Calculated properties

- monoclinic Mo$_4$HgPb [C2/m]: GGA-PBE density of states at the Fermi level 0.671 states/eV per atom
- rhombohedral InGaO$_3$ [R3c]: LDA V/N 10.8 Å^3/atom; vs observed: InGaO3 (P63/mmc): volume 11.42 Å³/atom (diffraction)
- rhombohedral Rb$_4$PtPd [R$\bar{3}$m]: PBEsol0 calculated direct gap E$_g$,dir 1.982 eV
- orthorhombic PtPdGeSi [Pmn2$_1$]: PET-OMat-S (machine-learned potential) V/N 16.0 Å^3/atom
- spinel LiTi$_2$O$_4$, +1.5% equibiaxial strain in (001), other strain components zero: MACE-MPA-0 (machine-learned potential) strain energy 4.320 meV per atom, half-trace of the in-plane stress tensor (compression negative) 4.144 GPa
- beta-TiBr3 [P63/mcm], +1.2% biaxial strain in the (0001) plane: LDA V/N 24.9 Å^3/atom; vs observed: unstrained TiBr3 (R-3): volume 28.21 Å³/atom (diffraction)
- tetragonal Ga$_4$PAs$_2$Sb [I$\bar{4}$2m]: PET-OMAD-S (machine-learned potential) (remark: without LO-TO splitting) highest Γ-point phonon frequency 347 cm⁻¹
- monoclinic Al$_3$GaO$_6$ [Cm], -4.5% equibiaxial strain in (010), other strain components zero: PET-MAD-S 1.6 (machine-learned potential) (remark: without LO-TO splitting) highest Γ-point phonon frequency 922 cm⁻¹
- hexagonal TiB$_2$, strained +1.12% in shear between [0001] and [1$\bar{1}$00]: GGA-PBEsol density of states within about 0.2 eV of the Fermi energy 0.125 states/eV per atom, strain energy 0.897 meV per atom, τ 3.059 GPa
- tetragonal VTaO$_4$ [P$\bar{4}$m2], at p = 2.5 GPa: GGA-PBEsol net spin moment 0.33 Bohr magnetons per atom
- cubic perovskite CaMoO$_3$ [Pm$\bar{3}$m]: PW91 density of states within about 0.2 eV of the Fermi energy 0.370 states/eV per atom
- hexagonal CdHf$_5$ [P$\bar{6}$2m]: SevenNet-0 (machine-learned potential) elastic stiffness c44 11.61 GPa, ν$_H$ 0.468, longitudinal sound speed in the polycrystalline material 2.870 km/s, v$_t$ (polycrystal) 0.706 km/s, Debye temperature (elastic) 85.47 K
- rhombohedral CuAlTi$_2$O$_6$ [R3]: r²SCAN lowest zone-center optical phonon frequency (negative if imaginary) 84.90 cm⁻¹
- cubic K$_2$AgFeF$_6$ [Fm$\bar{3}$m]: PBE+U (remark: not the ground state) net spin moment 0.50 Bohr magnetons per atom
- cubic PdS$_2$: r2SCAN+rVV10 V/N 17.1 Å^3/atom; vs observed: PdS2 (Pbca): volume 18.99 Å³/atom (diffraction)
- trigonal Cd$_2$SSe [P3m1], uniaxially strained by +1% along [0001]: GGA-PBE (remark: doubtful) static k value 11.2